Simulation summary

CuSc<sub>2</sub>Se (P2<sub>1</sub>/m, monoclinic), substitutional N on the Se site, 1 in 8 / hybrid DFT (HSE06) / density of states within about 0.4 eV of the Fermi level: 0.454 states/eV per atom
Mo<sub>2</sub>Se<sub>3</sub>Te (R3m, rhombohedral), neutral Se-site vacancy (site 3 of 3), 24-atom cell / hybrid DFT (HSE06) / theoretical widest gap near the Fermi level: 0.375 eV / theoretical gap between filled and empty levels: 0.375 eV; vs experiment: Mo2Se3Te (alloy, P63/mmc): optical gap = 1.42 eV (1 layer, photoluminescence peak)
antimony oxysulfide (Cmc2<sub>1</sub>, orthorhombic) / evGW0@PBEsol / theoretical band gap: 1.0 eV
CuLaO<sub>2</sub> (P6<sub>3</sub>/mmc, hexagonal), substitutional Ni on the Cu site, 1 in 8 / DFT (PBEsol) / substitution energy: 0.7 eV
Zn<sub>2</sub>BeS<sub>3</sub> (Imm2, orthorhombic) / MGGAC / theoretical smallest direct gap: 4.064 eV
(1 0 0) Ag<sub>4</sub>Au<sub>5</sub> surface (I4/mmm, tetragonal), 17.3 Å film / r2SCAN+D4 (remark: doubtful) / density of states within about 0.2 eV of the Fermi level: 0.313 states/eV per atom
Pd<sub>3</sub>Pt<sub>4</sub>Fe<sub>2</sub> (C2/m, monoclinic) / SevenNet-0 (machine-learned potential) / formation energy: -0.1 eV/atom
CoIr<sub>5</sub>Mg<sub>2</sub>B<sub>2</sub> (P4/mbm, tetragonal), neutral Co-site vacancy, 40-atom cell, from the pure elements / DFT (r2SCAN) / formation energy: 1.4 eV